Computed values

Task: estimate the PBEsol+DMFT result for tetragonal NbNiSi₂ in P4/nmm.
Answer: largest lasting moment of a d shell in the paramagnet 0.148 μB, largest instantaneous moment of a d shell 1.718 μB and mass enhancement of the quasiparticles 1.299

Task: estimate the PBEsol+DMFT result for cubic MnGa in Pm-3m.
Answer: largest lasting moment of a d shell in the paramagnet 2.932 μB and largest instantaneous moment of a d shell 3.230 μB

Q: What does r2SCAN give for tetragonal Sc₂Zr₂Cd in I4/mmm?
A: The density of states within about 0.2 eV of the Fermi level is 0.974 states/eV per atom, the Drude plasma energy (mean over directions) is 3.176 eV, the Drude plasma energy (in the basal plane) is 3.646 eV, the Drude plasma energy (along c) is 1.917 eV, the resistivity times mean free path, ρλ (mean over directions) is 17.16 10⁻¹⁶ Ω m² and the resistivity times mean free path, ρλ (in the basal plane) is 13.26 10⁻¹⁶ Ω m².

Q: What does PBEsol give for SrBi2Sc2O7 in R32?
A: The volume is 18.5 Å³/atom.

Task: estimate the PBEsol result for MgAl2O4 in Cmcm (-0.5% uniaxial strain along [001]).
Answer: volume 8.6 Å³/atom
Measurements on unstrained MgAl2O4 (Fd-3m) find a volume of 9.87 Å³/atom (diffraction).

Task: estimate the HSE06 result for triclinic BaCu₂TiTe₃Se in P1.
Answer: theoretical band gap 1.53 eV

Q: What does HISS give for trigonal EuSn₂ in P-3m1 (remark: doubtful: it relaxed to a cell whose proportions differ from the given one's by over 8%)?
A: The theoretical band gap is 0.00 eV.

Q: What does r2SCAN give for rhombohedral CdAlSbSe in R3m (-3% (0001) biaxial strain)?
A: The energy relative to the unstrained cell is 17.71 meV/atom and the mean in-plane stress, positive in tension is -3.374 GPa.

Task: estimate the PBEsol result for cubic titanium trialuminide (strained +1.5% in shear between [110] and [001]) (remark: without LO-TO splitting).
Answer: highest zone-center phonon frequency 356 cm-1

Q: What does PBEsol give for tetragonal In₂GaNAs₂ in I-4m2 (remark: without LO-TO splitting)?
A: The highest zone-center phonon frequency is 406 cm-1.

Q: What does r²SCAN+D3(BJ)-ATM give for Fr2Li3I2Br3 in C2/m?
A: The volume is 34.7 Å³/atom.

Q: What does PET-OMat-S (machine-learned potential) give for cubic indium(III) nitride (under 7.5 GPa) (remark: without LO-TO splitting)?
A: The highest zone-center phonon frequency is 473 cm-1.
In the lab, InN (F-43m) shows a highest zone-centre phonon of 457 cm⁻¹ (film, Raman scattering).